DFT results

We ran EAM (force field) on Mo4NiW (space group P3m1, trigonal) and found that its Hill shear modulus is 46.76 GPa, its E_VRH is 124.7 GPa, its elastic modulus C11 is 204.0 GPa, its elastic modulus C12 is 92.74 GPa, its elastic modulus C13 is 77.48 GPa and its elastic modulus C33 is 221.6 GPa. When CuSnCl3 (space group Pm) is calculated with PBEsol, the Hill shear modulus is 7.17 GPa, the E_VRH is 18.33 GPa, the Poisson's ratio νH in the Hill approximation is 0.279, the isotropic aggregate VP is 2.546 km s⁻¹ and the vt (polycrystal) is 1.410 km s⁻¹. We ran PET-OMat-S (machine-learned potential) on Cu2Rh7Sr3 (space group R-3m, rhombohedral) and found that its Hill shear modulus is 42.33 GPa, its E_VRH is 112.8 GPa, its elastic modulus C11 is 169.2 GPa, its elastic modulus C12 is 90.58 GPa, its elastic modulus C13 is 77.19 GPa and its elastic modulus C33 is 181.4 GPa. When ordered Hg0.375Zn0.625S0.625Se0.375 (space group P3m1, trigonal) is calculated with MACE-MPA-0 (machine-learned potential), the Hill shear modulus is 19.59 GPa, the E_VRH is 52.43 GPa, the elastic modulus C11 is 78.61 GPa, the elastic modulus C12 is 38.88 GPa, the elastic modulus C13 is 36.60 GPa and the elastic modulus C33 is 108.4 GPa. When SiGeO4 (space group I-4) is calculated with vdW-DF2, the Hill shear modulus is 22.99 GPa, the E_VRH is 55.09 GPa, the elastic modulus C11 is 67.33 GPa, the elastic modulus C12 is -9.53 GPa and the elastic modulus C13 is 26.75 GPa. When Co2InMn (space group Fm-3m, cubic) is calculated with PET-OMat-S (machine-learned potential), the Hill shear modulus is 61.31 GPa, the E_VRH is 160.8 GPa, the elastic modulus C11 is 186.6 GPa, the elastic modulus C12 is 120.0 GPa, the elastic modulus C44 is 92.14 GPa and the Poisson's ratio νH in the Hill approximation is 0.311. When CaIO6Tl (space group P312, trigonal) (in the BaTlO6I lattice) is calculated with r2SCAN, the Hill shear modulus is 7.11 GPa, the E_VRH is 20.08 GPa, the elastic modulus C11 is 92.55 GPa, the elastic modulus C12 is 89.33 GPa and the elastic modulus C13 is -0.48 GPa. We ran MACE-MPA-0 (machine-learned potential) on Co8W (space group I4/mmm, tetragonal) and found that its Hill shear modulus is 115.6 GPa, its E_VRH is 294.9 GPa, its elastic modulus C11 is 397.7 GPa, its elastic modulus C12 is 89.71 GPa, its elastic modulus C13 is 169.5 GPa and its elastic modulus C33 is 320.9 GPa. When AuSbSr2 (space group Fm-3m, cubic) is calculated with PBEsol, the Hill shear modulus is 25.65 GPa, the E_VRH is 64.24 GPa, the elastic modulus C11 is 86.81 GPa, the elastic modulus C12 is 21.47 GPa and the elastic modulus C44 is 21.80 GPa. We ran MACE-MPA-0 (machine-learned potential) on Ag2O2Sr (space group P-3m1, trigonal) (in the Na2SrO2 lattice) and found that its Hill shear modulus is 33.39 GPa, its E_VRH is 90.47 GPa, its elastic modulus C11 is 143.8 GPa, its elastic modulus C12 is 75.07 GPa, its elastic modulus C13 is 92.82 GPa and its elastic modulus C33 is 125.1 GPa. We ran PET-MAD-S 1.6 (machine-learned potential) on Ti2V2C3N (space group R-3m) and found that its Hill shear modulus is 165.4 GPa, its E_VRH is 404.7 GPa, its elastic modulus C11 is 454.7 GPa, its elastic modulus C12 is 121.4 GPa, its elastic modulus C13 is 157.4 GPa and its elastic modulus C33 is 413.3 GPa. Experimentally, Ti2V2C3N (alloy, Fm-3m) has a Young's modulus of 450 GPa (sound velocity). We ran PET-MAD-S 1.6 (machine-learned potential) on Ti3Ta7 (space group C2/m) and found that its Hill shear modulus is 19.27 GPa, its E_VRH is 55.06 GPa, its Poisson's ratio νH in the Hill approximation is 0.429, its isotropic aggregate VP is 3.422 km s⁻¹, its vt (polycrystal) is 1.209 km s⁻¹ and its ΘD (elastic) is 156.8 K. When ordered K1.5Na0.5AuSb (space group Pm, monoclinic) is calculated with SevenNet-0 (machine-learned potential), the Hill shear modulus is 4.44 GPa, the E_VRH is 12.16 GPa, the Poisson's ratio νH in the Hill approximation is 0.369, the isotropic aggregate VP is 2.086 km s⁻¹, the vt (polycrystal) is 0.950 km s⁻¹ and the ΘD (elastic) is 99.57 K. When GeInP (space group P3m1, trigonal) is calculated with PET-OMat-S (machine-learned potential), the Hill shear modulus is 33.60 GPa, the E_VRH is 84.05 GPa, the elastic modulus C11 is 105.0 GPa, the elastic modulus C12 is 33.78 GPa, the elastic modulus C13 is 26.21 GPa and the elastic modulus C33 is 123.4 GPa. When Pd7Al (space group I4/mmm) is calculated with EAM (force field), the Hill shear modulus is 45.05 GPa, the E_VRH is 124.1 GPa, the elastic modulus C11 is 205.6 GPa, the elastic modulus C12 is 151.4 GPa, the elastic modulus C13 is 150.8 GPa and the elastic modulus C33 is 202.8 GPa. We ran SevenNet-0 (machine-learned potential) on CaPdNi (space group Imma) and found that its Hill shear modulus is 28.72 GPa, its E_VRH is 77.76 GPa, its Poisson's ratio νH in the Hill approximation is 0.354, its isotropic aggregate VP is 4.394 km s⁻¹, its vt (polycrystal) is 2.089 km s⁻¹ and its ΘD (elastic) is 270.7 K. We ran MACE-MPA-0 (machine-learned potential) on ordered AlP0.2As0.6Sb0.2 (space group C2, monoclinic) (ordered, space group C2, 50% unlike pairs) and found that its Hill shear modulus is 34.23 GPa, its E_VRH is 89.46 GPa, its highest phonon frequency at q = 0 for the cell used in the calculation is 387.3 cm^-1, its energy measured from that of the Imm2 ordering with an unlike-pair fraction of 20% is 1.032 meV per atom, its Poisson's ratio νH in the Hill approximation is 0.307 and its empirically estimated Vickers hardness is 5.169 GPa. When Ir2MgSc4 (space group R-3m, rhombohedral) is calculated with MACE-MPA-0 (machine-learned potential), the Hill shear modulus is 20.91 GPa, the E_VRH is 58.46 GPa, the elastic modulus C11 is 124.6 GPa, the elastic modulus C12 is 96.19 GPa, the elastic modulus C13 is 74.65 GPa and the elastic modulus C33 is 120.8 GPa. We ran MACE-MPA-0 (machine-learned potential) on CdNRhSr2 (space group P4/mmm, tetragonal) and found that its Hill shear modulus is 24.78 GPa, its E_VRH is 63.73 GPa, its elastic modulus C11 is 80.77 GPa, its elastic modulus C12 is 8.70 GPa, its elastic modulus C13 is 36.96 GPa and its elastic modulus C33 is 168.9 GPa. When Cs2YScSe4 (space group P-3m1) (on the lattice of Cs2YScS4) is calculated with PBEsol, the Hill shear modulus is 31.13 GPa, the E_VRH is 80.70 GPa, the elastic modulus C11 is 90.86 GPa, the elastic modulus C12 is 45.66 GPa and the elastic modulus C13 is 51.22 GPa. When BaCl6Si (space group Fm-3m, cubic) is calculated with PET-MAD-S 1.6 (machine-learned potential), the Hill shear modulus is 8.52 GPa, the E_VRH is 22.99 GPa, the elastic modulus C11 is 63.31 GPa, the elastic modulus C12 is 6.46 GPa, the elastic modulus C44 is 2.61 GPa and the Poisson's ratio νH in the Hill approximation is 0.349. We ran HSE06 on Al2MnO6Sn (space group R3, rhombohedral) and found that its Hill shear modulus is 105.0 GPa, its E_VRH is 267.6 GPa, its elastic modulus C11 is 392.2 GPa, its elastic modulus C12 is 164.2 GPa, its elastic modulus C13 is 98.40 GPa and its elastic modulus C33 is 304.6 GPa. We ran PBEsol on Mg2Pt4Si3Ta (space group P-4m2, tetragonal) and found that its Hill shear modulus is 34.42 GPa, its E_VRH is 96.50 GPa, its elastic modulus C11 is 189.4 GPa, its elastic modulus C12 is 142.7 GPa, its elastic modulus C13 is 137.4 GPa and its elastic modulus C33 is 286.1 GPa. When Br5Li2Ni (space group Cm, monoclinic) is calculated with MACE-MPA-0 (machine-learned potential), the Hill shear modulus is 6.21 GPa, the E_VRH is 15.61 GPa, the highest phonon frequency at q = 0 for the cell used in the calculation is 312.7 cm^-1, the Poisson's ratio νH in the Hill approximation is 0.258, the isotropic aggregate VP is 2.292 km s⁻¹ and the vt (polycrystal) is 1.310 km s⁻¹. We ran EAM (force field) on Pd13Ti3 (space group P-6m2, hexagonal) and found that its Hill shear modulus is 37.56 GPa, its E_VRH is 104.2 GPa, its elastic modulus C11 is 208.5 GPa, its elastic modulus C12 is 138.1 GPa, its elastic modulus C13 is 113.1 GPa and its elastic modulus C33 is 247.5 GPa. When SnTe2 (tin ditelluride) (space group Pa-3, cubic) (relaxed from the Pbca structure) is calculated with rVV10, the Hill shear modulus is 3.84 GPa, the E_VRH is 11.06 GPa, the elastic modulus C11 is 37.77 GPa, the elastic modulus C12 is 27.68 GPa, the elastic modulus C44 is 3.20 GPa and the energy relative to the pyrite phase is 0.000 meV per atom. We ran MACE-MPA-0+D3(BJ) (machine-learned potential) on In2SSn (space group I-42d, tetragonal) and found that its Hill shear modulus is 12.89 GPa, its E_VRH is 35.63 GPa, its elastic modulus C11 is 59.68 GPa, its elastic modulus C12 is 47.69 GPa, its elastic modulus C13 is 42.55 GPa and its elastic modulus C33 is 65.96 GPa. We ran PET-OMat-S (machine-learned potential) on Ba3LaZn4 (space group P4/mmm, tetragonal) and found that its Hill shear modulus is 17.08 GPa, its E_VRH is 41.63 GPa, its elastic modulus C11 is 43.18 GPa, its elastic modulus C12 is 17.45 GPa, its elastic modulus C13 is 14.24 GPa and its elastic modulus C33 is 43.72 GPa. When B2Co3Zn2 (space group Cmmm, orthorhombic) is calculated with MACE-MPA-0 (machine-learned potential), the Hill shear modulus is 81.51 GPa, the E_VRH is 213.1 GPa, the Poisson's ratio νH in the Hill approximation is 0.307, the isotropic aggregate VP is 6.117 km s⁻¹, the vt (polycrystal) is 3.228 km s⁻¹ and the ΘD (elastic) is 499.0 K. We ran r2SCAN on Cs2IN3 (space group P4/mbm, tetragonal) and found that its Hill shear modulus is 8.28 GPa, its E_VRH is 20.98 GPa, its elastic modulus C11 is 26.55 GPa, its elastic modulus C12 is 10.84 GPa and its elastic modulus C13 is 9.20 GPa. We ran EAM (force field) on A15 Ta3Au (space group Pm-3n) and found that its Hill shear modulus is 49.98 GPa, its E_VRH is 137.1 GPa, its elastic modulus C11 is 289.9 GPa, its elastic modulus C12 is 121.8 GPa, its elastic modulus C44 is 34.82 GPa and its Poisson's ratio νH in the Hill approximation is 0.371. We ran Hartree-Fock on AgHF2 (space group P63/mmc) and found that its Hill shear modulus is 6.40 GPa, its E_VRH is 17.86 GPa, its elastic modulus C11 is 34.84 GPa, its elastic modulus C12 is 20.74 GPa and its elastic modulus C13 is 23.77 GPa.